Computed values

B4Al2N3P3 in C222 was studied in HSE06, where its theoretical bandgap energy equals 0.21 eV.
ordered Ba0.5Sr0.5 in Pmmn was studied in HSE12s, where its theoretical bandgap energy equals 0.00 eV.
Within PBEsol, SnPb5S4Se2 in P-3m1 (+1.2% (11-20) biaxial strain) is found to have a theoretical bandgap energy of 0.00 eV.
Al2In2N3P in Cm (+0.5% uniaxial strain parallel to [001]) was studied in r²SCAN+D3(BJ)-ATM (remark: doubtful: the gap is so narrow that the bands may be crossed or inverted), where its theoretical bandgap energy equals 0.08 eV.
Within HSE06, PtAg3 in Pm-3m (+1% biaxial strain in the (111) plane) is found to have a theoretical bandgap energy of 0.00 eV.
Within LDA, Rb2TeBr6 in I4/m is found to have a theoretical bandgap energy of 1.77 eV. Experimentally, Rb2TeBr6 (Fm-3m) has a band gap of 2.19 eV (experimental optical value tabulated in a review).
rhombohedral BaTiO3 in R3m (+3% biaxial strain in the (10-10) plane) was studied in RS-DDH, where its theoretical bandgap energy equals 4.17 eV. When unstrained BaTiO3 (P4mm) is measured, the band gap is 3.25 eV.
Within HSE06, copper arsenide (Cu3As) in Pm-3m is found to have a theoretical bandgap energy of 1.72 eV.
Within DD-r²SCANH, barium titanium tin oxide (Ba3TiSn2O9) in P-3m1 is found to have a theoretical bandgap energy of 5.21 eV.
lithium gold chloride (LiAuCl2) in I-42d (constrained to the LiAgCl2 lattice) was studied in HSE06, where its theoretical bandgap energy equals 2.53 eV.
Within HSE06, BeSrSbH in P3m1 (constrained to the CaBeSbH lattice) is found to have a theoretical bandgap energy of 1.92 eV.
Mg6SSe2Te3 in Pm (+1.2% (100) biaxial strain) was studied in HSE06, where its theoretical bandgap energy equals 2.83 eV.
Within HISS, the Sc-Zr compound Sc4Zr in I4/m is found to have a theoretical bandgap energy of 0.00 eV.
scandium indium gallium nitride (Sc2InGaN4) in Cm was studied in evGW0@PBEsol, where its theoretical bandgap energy equals 2.47 eV.
Nb2Ti2ZrHfN6 in Amm2 was studied in HSE12s, where its theoretical bandgap energy equals 0.00 eV.
Within DD-r²SCANH, Pb6SiO8 in F-43m is found to have a theoretical bandgap energy of 3.79 eV.
Within HSE06, In5As4Sb in R3m (-1.5% uniaxial strain along [11-20]) is found to have a theoretical bandgap energy of 0.00 eV.
Within r2SCAN, CdAg2SiS4 in Pmn21 (+1.6% (010) biaxial strain) is found to have a theoretical bandgap energy of 1.48 eV. Experiment gives unstrained CdAg2SiS4 (Pmn21) a band gap of 2.56 eV (powder, diffuse reflectance).
Within TPSS, the Zr-Au-Zn compound Zr2AuZn in P4/mmm is found to have a theoretical bandgap energy of 0.00 eV.
C11b PdTi2 (-2.25% uniaxial deformation along [100], cell otherwise fixed) was studied in PBEsol+SOC, where its theoretical bandgap energy equals 0.00 eV.
Within HSE06, SrYCuSe3 in Cmcm (on the lattice of BaYCuSe3) is found to have a theoretical bandgap energy of 1.99 eV.
SrPbO3 in C2/m was studied in HSE06, where its theoretical bandgap energy equals 2.06 eV. When SrPbO3 (Pnma) is measured, the band gap is 1.76 eV (optical).
Within mBJ, ordered MgSe0.25Te0.75 in R3m (-0.8% (0001) biaxial strain) is found to have a theoretical bandgap energy of 3.03 eV.
Cd3S2Se in Immm (at 0.5 GPa) was studied in r2SCAN, where its theoretical bandgap energy equals 0.32 eV.
Within HISS+SOC, the Cu-Pt-In compound Cu2PtIn in I4/mmm is found to have a theoretical bandgap energy of 0.00 eV.
strontium mercury silicide (SrHgSi) in P63/mmc (+1.6% uniaxial strain parallel to [0001]) was studied in PBEsol, where its theoretical bandgap energy equals 0.00 eV.
Within PBEsol, magnesium mercury oxide (Mg2HgO3) in Cmcm is found to have a theoretical bandgap energy of 0.00 eV.
Within HSE06, CuZnAl4 in I41/amd is found to have a theoretical bandgap energy of 0.00 eV.
Within LDA, GaAsSiO in P4/nmm is found to have a theoretical bandgap energy of 0.00 eV.
Within rVV10, Zn3InAlS6 in R3m (on the lattice of Zn3GaAlS6) (remark: doubtful: the gap is so narrow that the bands may be crossed or inverted) is found to have a theoretical bandgap energy of 0.05 eV.
LiH3SO in C2/m was studied in r²SCAN-L, where its theoretical bandgap energy equals 4.58 eV.
Within HSE06, RbBrF2 in R-3m is found to have a theoretical bandgap energy of 4.62 eV.